Calculated properties

compound, symmetry, system, observed, theory, remark, result
CsIrTe2, No. 166, +2.25% [0001] uniaxial strain, -, r²SCAN+D3(BJ)-ATM, -, calculated band gap 1.14 eV
InMn, No. 123, -, -, r²SCAN, -, density of states within about 0.2 eV of the Fermi level 0.625 states/eV per atom; mean Fermi velocity 5.048 10⁵ m/s; spin polarisation near the Fermi level -43.34 %; largest spin moment on one atom 3.849 μB
Pd5Sn, No. 12, ε_biax = -3% in the (010) plane, -, PET-OMat-S (machine-learned potential), -, "energy relative to the unstrained cell 16.34 meV/atom; mean in-plane stress, positive in tension -6.005 GPa"
BeZnSeTe, Pmm2, "+3.6% uniaxial strain along [001], other dimensions held", -, HSE, "doubtful: the step to a band edge, which was taken from another method's bands, may not hold here", calculated band gap 2.27 eV
L12 Co3Pt, -, -, -, r²SCAN+rVV10, -, volume 12.1 Å³/atom
Na2Li, Cmcm, -, -, LDA, -, calculated band gap 0.00 eV
BaMgSr, No. 74, -, -, PET-MAD-S 1.6 (machine-learned potential), -, shear modulus (Hill average) 8.27 GPa; Young's modulus (Hill average) 20.07 GPa; Poisson's ratio (Hill average) 0.214; longitudinal speed of sound in a polycrystal 2.773 km/s; transverse speed of sound in a polycrystal 1.673 km/s; elastic Debye temperature 152.9 K
CaGaTi, No. 129, -, -, WC, -, volume 22.5 Å³/atom
MoRu2Ta4W, No. 38, -, -, HSE12s+SOC, -, density of states within about 0.2 eV of the Fermi level 0.207 states/eV per atom
GePtZr, No. 216, -, -, HSE, -, calculated smallest direct gap 2.479 eV
AsGaInN, No. 31, -, -, HSE, -, volume 18.7 Å³/atom
CsC2O2, C2/m, -, -, GGA-PBEsol, without LO-TO splitting, highest zone-center phonon frequency 1780 cm-1
Au2F6Ra, No. 71, -, -, GGA-PBEsol, -, density 7.533 g/cm³; mean distance to the nearest neighbour 2.122 Å; lattice constant a 4.444 Å; lattice constant b 5.388 Å; lattice constant c 13.51 Å; mean distance from the F site to its first shell of neighbours 2.114 Å
AlCu3Zn2, No. 65, at the lattice parameters of Au3Zn2Al, -, r²SCAN, -, density of states within about 0.2 eV of the Fermi level 0.224 states/eV per atom
CIn2OTi4, No. 164, -, -, WC, -, volume 14.4 Å³/atom
NbVPd8, Cmmm, -, -, PET-OMat-S (machine-learned potential), without LO-TO splitting, highest zone-center phonon frequency 239 cm-1
Ta2NbVS8, Pmm2, -, -, r²SCAN+D3(BJ), -, volume 19.3 Å³/atom
CdO3Zn2, No. 36, -, -, r²SCAN, -, calculated smallest direct gap 0.655 eV
Sb2Ti5W, No. 115, -, -, GGA-PBEsol, doubtful, resistivity from phonons at 300 K (in the basal plane) 118.0 μΩ cm; resistivity from phonons at 300 K (along c) 166.6 μΩ cm; electron-phonon coupling constant λ 1.319; electrons' mean free path at 300 K 0.863 nm
BiHfNi, No. 216, "+3% biaxial strain in (110), no Poisson relaxation", -, HSE, -, calculated band gap 0.00 eV
CuPtTe4, No. 10, -, -, PET-OMat-S (machine-learned potential), -, volume 25.1 Å³/atom
Ag2AlBa, No. 166, at the lattice parameters of BaCu2Al, -, AM05, -, density of states within about 0.2 eV of the Fermi level 0.498 states/eV per atom; mean Fermi velocity 6.268 10⁵ m/s
Ba2CdO6Te, No. 148, ε_biax = +3.6% in the (0001) plane, "unstrained Ba2CdO6Te (I4/m): band gap 3.3 eV (powder, diffuse reflectance)", HSE, -, calculated band gap 2.59 eV
TiPtAuAg, I-4m2, -, -, AM05, -, density of states within about 0.2 eV of the Fermi level 0.984 states/eV per atom; mean Fermi velocity 1.606 10⁵ m/s
B2FeInO6, No. 148, -, -, GGA-PBEsol, not the ground state, hole mass (harmonic mean over directions) 2.082 m_e; shear modulus (Hill average) 79.91 GPa; Young's modulus (Hill average) 207.9 GPa; elastic constant C11 346.5 GPa; elastic constant C12 142.5 GPa; elastic constant C13 114.2 GPa
lead metastannate, No. 148, under an applied pressure of 9 GPa, PbSnO3 (Fd-3m) at ambient pressure: volume 15.39 Å³/atom (diffraction), LDA, -, volume 13.9 Å³/atom
Bi4Cd2PbSn, No. 82, -, -, PET-OMAD-S (machine-learned potential), -, volume 38.2 Å³/atom
Al5As3Ga2P4, No. 160, -, -, HSE, -, mean electron effective mass 0.34 m_e
NNbZr, No. 129, at the lattice parameters of NbMoN, -, HSE, -, density of states within about 0.2 eV of the Fermi level 0.345 states/eV per atom
LaHgS2, Pmma, on the lattice of LaAuS2, -, HSE, -, density of states within about 0.2 eV of the Fermi level 0.576 states/eV per atom
In4Se3S, R3m, +0.5% uniaxial strain along [11-20], -, r²SCAN+D3(BJ)-ATM, -, "energy relative to the unstrained cell 0.138 meV/atom; uniaxial stress, positive in tension 0.300 GPa"
Cs2Rb2AuI2Br, Cmmm, -, -, GGA-PBEsol, -, volume 48.1 Å³/atom